With N12, we obtain for a sheet of ScHCl (R-3m, rhombohedral) (2-layer slab) a work function of 3.82 eV.

With PET-OMat-S (machine-learned potential), we obtain for an As substitutional on Te (As(Te)) in Li2PdTeO6 (R3, rhombohedral) (site fraction 1/4) a substitution energy of 0.21 eV.

With HSEsol, we obtain for a (010)-oriented surface of MgCd2Se3 (Imm2, orthorhombic) (slab thickness = 12.8 Å) an electron affinity of 4.16 eV.

With DFT-r2SCAN, we obtain for MoPd4 (R-3m, rhombohedral) a volume of 15.0 Å³/atom.

Calculations on a (100)-oriented surface of HfZrAg (P4/nmm, tetragonal) (slab thickness = 7.7 Å) with HSE12 yield a work function of 3.36 eV.

With DFT (LDA), we obtain for a sheet of ZrSnSe4 (Imm2, orthorhombic) (1L) a formation energy of -0.78 eV/atom.

Calculations on a (11-20)-oriented surface of TiNb2Ru3 (P-3m1, trigonal) (slab thickness = 8.8 Å) with DFT-r2SCAN yield a work function of 4.47 eV.

Calculations on the (10-10) surface of Sc3Ru2PdIn3 (P-62m) (6.6 Å film) with DFT-PBEsol yield a density of states within about 0.2 eV of the Fermi level of 0.775 states/eV per atom.

With MACE-MPA-0 (machine-learned potential), we obtain for a (10-10)-oriented surface of BaRhPt2Ga4 (R-3m, rhombohedral) (slab thickness = 4.9 Å) a surface energy of 0.91 J/m2.

With DFT-HSE06, we obtain for a (11-20)-oriented surface of MgVN2 (R-3m, rhombohedral) (slab thickness = 8.7 Å) a net magnetic moment of 0.25 μB/atom.

Calculations on a neutral Si-site vacancy (V(Si)) (site 2 of 4) in TiSi2C3 (Cm, monoclinic) (48-atom cell, μ_i = μ_i(pure element)) with DFT-HSE06 yield a formation energy of 5.58 eV.

With DFT-HSE06, we obtain for a N substitutional on S (N(S)) in Sc2GeS (R-3m, rhombohedral) (site fraction 1/7) a substitution energy of 2.06 eV.

With DFT-PBEsol, we obtain for a (100)-oriented surface of Pt4NiGa (Cmmm, orthorhombic) (slab thickness = 7.8 Å) a net magnetic moment of 0.11 μB/atom.

Calculations on ordered Na2Mg0.5Zn0.5Cl2Br2 (Immm, orthorhombic) with WC (remark: doubtful: it includes the strain energy of another functional's geometry) yield a formation energy of -1.73 eV/atom.

With r²SCAN-L, we obtain for Ni6TiGe4 (P-6m2, hexagonal) (remark: doubtful: it includes the strain energy of another functional's geometry) a formation energy of -0.30 eV/atom.

Calculations on a Li substitutional on Zn (Li(Zn)) in ordered Zr0.5Ti0.5Zn2 (F-43m, cubic) (site fraction 1/16) with DFT-r2SCAN yield a density of states within about 0.4 eV of the Fermi level of 0.417 states/eV per atom, a spin polarisation near the Fermi level of 4.86 % and a largest spin moment on one atom of 1.533 μB.

With DFT-r2SCAN, we obtain for Ge substituting for Ni in 2H-BaNiO3 (P63/mmc) (1 in 6) a theoretical widest gap near the Fermi level of 1.800 eV and a theoretical gap between filled and empty levels of 1.800 eV.

Calculations on a Rb substitutional on Ba (Rb(Ba)) (12-fold site) in Ba3SrNb2O9 (P-3m1, trigonal) (site fraction 1/9) with DFT-HSE06 (remark: doubtful: it includes the strain energy of another functional's geometry) yield a substitution energy of 5.48 eV.

Calculations on Pb substituting for In (site 4 of 4) in In4AlAsSb4 (P1) (1 in 12) with r²SCAN+rVV10+SOC (remark: doubtful: it includes the strain energy of another functional's geometry) yield a substitution energy of 1.16 eV.

Calculations on Sn substituting for Al in W5MoAl2 (P-4m2) (1 in 8) with r²SCAN+SOC yield a density of states within about 0.4 eV of the Fermi level of 0.410 states/eV per atom.

Calculations on a sheet of Bi2Sb2STe5 (P2/m) (2 layers) with DFT (LDA) yield a mean electron effective mass of 0.09 m_e.

Calculations on a N substitutional on O (N(O)) (4-fold site) in pyrochlore manganese pyroantimonate (site fraction 1/28) with DFT-HSE06 (remark: not the ground state) yield a theoretical widest gap near the Fermi level of 0.433 eV, a theoretical gap between filled and empty levels of 0.000 eV, a net spin moment of the cell of 39 μB and a largest spin moment on one atom of 4.642 μB.

Calculations on Fe4Pt2Pd3 (C2/m, monoclinic) with EAM (force field) yield a volume of 13.2 Å³/atom.

With OFR2, we obtain for a neutral Ir vacancy in IrAl5 (I4/mcm) (48-atom cell, Al-rich) (remark: doubtful: it includes the strain energy of another functional's geometry) a formation energy of 1.42 eV.

Calculations on Ti substituting for Mn in WMn2 (Fd-3m) (1 in 16) with OFR2 (remark: doubtful: it includes the strain energy of another functional's geometry) yield a substitution energy of 0.51 eV.

Calculations on the (10-10) surface of MgFe2 (P63/mmc) (4.1 Å film) with HSE12 yield a net magnetic moment of 1.93 μB/atom.

With r²SCAN+SOC, we obtain for LaY4Al2 (R-3m, rhombohedral) a formation energy of -0.25 eV/atom.

With PBEsol+DMFT, we obtain for the neutral Li interstitial (Li(i)) in TlMnSbI6 (P312, trigonal) (27-atom supercell) a largest lasting moment of a d shell in the paramagnet of 4.879 μB and a largest instantaneous moment of a d shell of 4.891 μB.

With PET-OMAD-S (machine-learned potential), we obtain for LaSc3Lu4S12 (Pm, monoclinic) a shear modulus (Hill average) of 24.07 GPa, a Young's modulus (Hill average) of 64.01 GPa, a highest zone-centre vibration of the computed cell of 329.8 cm⁻¹, an energy of mixing from LaLuS3 and ScLuS3 in the Pnma structure of 9.256 meV/atom, a Poisson's ratio (Hill average) of 0.330 and a longitudinal speed of sound in a polycrystal of 4.233 km/s.

With DFT-HSE06, we obtain for a Pb substitutional on Ge (Pb(Ge)) (6-fold site) in BaGe7P12 (R-3, rhombohedral) (doped with 14.3% lead) a theoretical widest gap near the Fermi level of 1.208 eV and a theoretical gap between filled and empty levels of 1.208 eV. Experimentally, undoped BaGe7P12 (R-3) has a band gap of 1.6 eV (powder, diffuse reflectance).

Calculations on KRuPb2O6 (P21/c, monoclinic) with PBEsol+DMFT yield a largest lasting moment of a d shell in the paramagnet of 1.126 μB and a largest instantaneous moment of a d shell of 1.895 μB.

Calculations on the neutral He interstitial (He(i)) in K3Cu3P2 (R-3m, rhombohedral) (32-atom cell, μ_i = μ_i(pure element)) with SG4 (remark: doubtful: it includes the strain energy of another functional's geometry) yield a formation energy of 0.76 eV.